Computed values

When Cu2NiTeO6 (space group I212121) is calculated with r2SCAN+U, the saturation magnetization is 0.11 T.

We ran r2SCAN on MnRhZnGa (space group F-43m) and found that its saturation magnetization is 0.80 T and its Fermi-level spin polarization is 25 %.

When Cs2VF6 (space group Immm) is calculated with r2SCAN+U, the saturation magnetization is 0.064 T.

We ran r2SCAN+U on Ba2Cu2NiF12 (space group P-1) and found that its saturation magnetization is 0.10 T.

We ran r2SCAN+rVV10 on Cs2LiNpBr6 (space group Fm-3m) and found that its saturation magnetization is 0.14 T.

When MnNi6Al (space group P4/mmm) is calculated with r2SCAN, the saturation magnetization is 0.84 T and the Fermi-level spin polarization is -25 %. In experiments on Mn0.5Al0.5Ni3 (alloy, Pm-3m), the saturation moment per atom is 0.465 μB (Spontaneous magnetisation extrapolated to 0 K).

We ran r2SCAN on HfTiMnFe (space group P4mm) and found that its saturation magnetization is 0.51 T and its Fermi-level spin polarization is -40 %.

We ran r2SCAN on La2Sc4Ge3O2 (space group I4/mmm) and found that its saturation magnetization is 0.083 T and its Fermi-level spin polarization is 20 %.

We ran r2SCAN+rVV10 on Rb2HgPuCl6 (space group P-1) and found that its saturation magnetization is 0.14 T.

We ran r2SCAN+rVV10 on C8H22CeCl3O3 (space group P-1) and found that its saturation magnetization is 0.031 T.

We ran r2SCAN+rVV10 on FeNbMo2Se8 (space group Pmm2) and found that its saturation magnetization is 0.047 T and its Fermi-level spin polarization is 83 %.

We ran r2SCAN on NiPd3 (space group P63/mmc) and found that its saturation magnetization is 0.43 T and its Fermi-level spin polarization is -71 %.

When GaCrGeO6 (space group P42nm) is calculated with r2SCAN+U, the saturation magnetization is 0.14 T and the Fermi-level spin polarization is 100 %.

When NaAgInCl6 (space group P312) is calculated with r2SCAN+rVV10, the saturation magnetization is 0.053 T and the Fermi-level spin polarization is -100 %.

We ran r2SCAN on MnPd5P (space group P4/mmm) and found that its saturation magnetization is 0.52 T and its Fermi-level spin polarization is 36 %. In experiments on it, the saturation moment per atom is 0.5714 μB (anti-CeCoIn5-type tetragonal, powder, 2 K, isothermal magnetization).

We ran r2SCAN on WRuPt4 (space group C2/m) and found that its saturation magnetization is 0.10 T and its Fermi-level spin polarization is 28 %.